Calculated properties

Hf₂Sn₂Se₃S₅ (space group Cm), +3% shear strain between [010] and [100] / TASK / calculated band gap: 0.21 eV
La₂TiFeO₆ (space group P4/mmm) / DFT-PBE / volume: 12.2 Å³/atom
ordered Ga₀.₅Al₀.₅N (space group P3m1), +0.5% biaxial strain in the (0001) plane / SevenNet-l3i5 (machine-learned potential) / energy relative to the unstrained cell: 0.712 meV/atom / mean in-plane stress, positive in tension: 2.029 GPa
TiO₂ (space group P4₂/mnm), on the lattice of SnO2 / r2SCAN+rVV10 / calculated band gap: 1.83 eV; vs experiment: unstrained TiO2 (P42/mnm): band gap 2.92 eV (polycrystal, 93% dense, diffuse reflectance)
Bi₂In₂Co₂O₉ (space group Pbam) / PBE+U / lattice constant a: 8.116 Å / lattice constant b: 8.491 Å / lattice constant c: 6.131 Å
Li₃P (space group P6/mmm) / DFT-PBEsol (remark: without LO-TO splitting) / highest zone-center phonon frequency: 550 cm-1
NiO (space group R3̄m), +3% uniaxial strain along [11-20], other dimensions held / DFT (LDA) / largest spin moment on one atom: 1.200 μB; vs experiment: unstrained NiO (rhombohedral, R-3m): ordered moment 2 μB (for Ni, neutron diffraction)
HfVO4 (space group Cmmm) / MACE-MPA-0 (machine-learned potential) / volume: 11.6 Å³/atom
KNbCl₆ (space group F4̄3m) / PBE+D3(BJ) / elastic Debye temperature: 151.3 K
InP, +2% biaxial strain in the (001) plane / GW (G₀W₀@PBE) / calculated smallest direct gap: 0.642 eV; vs experiment: unstrained InP (sphalerite, F-43m): band gap 1.35 eV (at Γ)
Fe₇Co₄Ni₃ (space group P4mm) / MACE-MPA-0 (machine-learned potential) (remark: without LO-TO splitting) / highest zone-center phonon frequency: 257 cm-1
In3GaTe4 (space group Cm) / PBE+D3(BJ) (remark: doubtful: the gap is so narrow that the bands may be crossed or inverted) / calculated band gap: 0.11 eV